First-principles data

We ran PBEsol on a freestanding sheet of Se1 Te1 W1 (uniaxial ε = -0.5% along the shortest lattice translation) and found that its conduction band minimum below the vacuum level is 3.44 eV.

When eta-AuSn4 in Ccce is calculated with PBEsol, the DOS within ~0.2 eV of E_F is 0.436 states/eV per atom.

We ran r2SCAN on Ag1 As1 Ca1 in P63/mmc (in the unit cell of SrAgAs) and found that its DOS within ~0.2 eV of E_F is 0.008 states/eV per atom.

When Al1 Ga3 In2 N6 in Cm (+1.5% uniaxial strain parallel to [100]) is calculated with PET-OMAD-S (machine-learned potential), the strain energy per atom is 1.864 meV per atom and the σ_uniaxial (tensile > 0) is 3.197 GPa.

We ran SCAN on rutile-type calcium bromide and found that its atomic volume is 33.3 Å³ per atom. Experiment gives CaBr2 (Pnnm) a volume of 32.74 Å³/atom (diffraction).

When Co1 Ru3 in P-6m2 (-1% (0001) biaxial strain) is calculated with PBEsol (remark: doubtful), the DOS within ~0.2 eV of E_F is 1.178 states/eV per atom, the average band velocity magnitude at E_F is 3.695 10⁵ m/s, the strain energy per atom is 2.509 meV per atom and the mean in-plane stress σ_∥ (positive = tensile) is -6.167 GPa.

We ran PBE on Au1 In1 S1 Se1 in R3m (pressure: 4 GPa) and found that its relative volume change is -4.715 %.

We ran LDA on Ge2 Hf1 O8 Si1 in Pm (+1.6% biaxial strain parallel to (001), zero out-of-plane strain) and found that its calculated minimum direct band gap is 1.570 eV.

When ordered Hf0.5Ti0.5Si in Pmc21 is calculated with PBE, the atomic volume is 16.2 Å³ per atom.

When Cu1 Ni2 O3 in C2/m (uniaxially strained by -2.4% along [001], zero transverse strain) is calculated with PBEsol, the total magnetic moment per atom is 0.06 μB per atom.

When ordered ScGa0.5Al0.5O3 in Cm is calculated with SevenNet-0 (machine-learned potential), the Voigt–Reuss–Hill shear modulus is 64.78 GPa, the polycrystalline Young's modulus (Hill) is 170.6 GPa, the Poisson's ratio from the Hill-averaged bulk and shear moduli is 0.317, the longitudinal wave speed c_L in a polycrystal is 7.617 km/s, the S-wave velocity of the polycrystalline material is 3.947 km/s and the Debye temperature from elastic constants is 586.4 K.

We ran r2SCAN on PtCuAl5 in Cm and found that its DOS within ~0.2 eV of E_F is 0.306 states/eV per atom.

When Cu1 O2 Zn1 in C2/m is calculated with PBEsol, the atomic volume is 9.5 Å³ per atom.

When As1 Nb6 P5 in C2 (uniaxially strained by +3% along [100], zero transverse strain) is calculated with LDA, the calculated VBM–CBM gap is 0.00 eV.

We ran MACE-MPA-0 (machine-learned potential) on Ge2 O6 Si1 Zr1 in Amm2 and found that its min. optical phonon freq. at Γ (imag. as negative) is -156.5 cm⁻¹.

When Ga1 N3 Sc2 in I4/mmm (in the unit cell of Sc2InN3) is calculated with LDA, the calculated minimum direct band gap is 0.511 eV.

We ran PBEsol on D022-TiGa3 in I4/mmm (+1.6% (100) biaxial strain) and found that its atomic volume is 15.5 Å³ per atom. Experiment gives unstrained TiGa3 (I4/mmm) a volume of 15.67 Å³/atom (diffraction).

We ran r2SCAN on Al6 O12 Sr1 Zr1 in C2 (-3% biaxial strain parallel to (100), zero out-of-plane strain) and found that its calculated VBM–CBM gap is 4.07 eV.

When N4 Si2 Ti1 in I-42d is calculated with PBE, the mass per unit volume is 3.546 g/cc, the ⟨d_NN⟩ is 1.786 Å, the unit-cell parameter a is 6.763 Å, the lattice parameter c is 6.554 Å and the average Ti-site bond length (4 nearest neighbors) is 1.930 Å.

We ran MACE-MPA-0 (machine-learned potential) on Ga2AlN2P in P3m1 and found that its heat of formation is -0.54 eV atom⁻¹.

When Pb1 Se1 Sn1 Te1 in R3m is calculated with PET-OMat-S (machine-learned potential), the atomic volume is 31.6 Å³ per atom.

When ordered Ge0.25Si0.75 in Pmn21 (+3% (010) biaxial strain) is calculated with r2SCAN, the calculated minimum direct band gap is 0.535 eV.

We ran LAK on a freestanding sheet of bismuth(III) telluride and found that its min. optical phonon freq. at Γ (imag. as negative) is 26.13 cm⁻¹.

We ran LDA on GeSiO4 in Cmmm (+2.4% uniaxial strain along [100], other dimensions held) and found that its calculated VBM–CBM gap is 2.42 eV.

We ran PBE+D3(BJ) on Mo2 Sb1 Te3 in P3m1 and found that its DOS within ~0.4 eV of E_F is 0.756 states/eV per atom.

When S1 Se2 Zn3 in I-4m2 (-3% uniaxial strain parallel to [001]) is calculated with PBE, the strain energy per atom is 2.845 meV per atom and the σ_uniaxial (tensile > 0) is -1.381 GPa.

When Ba2 Cu2 La1 O7 Tl1 in Pmm2 is calculated with PBE (remark: doubtful), the DOS within ~0.4 eV of E_F is 0.187 states/eV per atom.

When MgCu2-type ZrV2 is calculated with PBEsol, the mass per unit volume is 6.709 g/cc, the ⟨d_NN⟩ is 2.714 Å, the unit-cell parameter a is 7.258 Å and the average V-site bond length (6 nearest neighbors) is 2.566 Å. Experimentally, ZrV2 (Fd-3m) has a density of 6.4 g/cm³ and a = 7.43 Å (diffraction).

We ran PBEsol on Ag3SbTe4 in Pm-3m (remark: doubtful) and found that its DOS within ~0.2 eV of E_F is 0.448 states/eV per atom.

We ran rSCAN on tantalum arsenide in P-6m2 (+1.5% (0001) biaxial strain) and found that its atomic volume is 17.7 Å³ per atom.

When ordered Al0.125In0.125Ga0.75Sb in F-43m (+1% (110) biaxial strain) is calculated with PET-OMat-S (machine-learned potential), the strain energy per atom is 1.756 meV per atom and the mean in-plane stress σ_∥ (positive = tensile) is 0.893 GPa.

We ran AM05 on L10 FeNi in P4/mmm (+2% biaxial strain in the (001) plane, other dimensions held) and found that its total magnetic moment per atom is 1.62 μB per atom. When unstrained FeNi (alloy, Fm-3m) is measured, the saturation moment per atom is 1.64 μB (magnetic induction).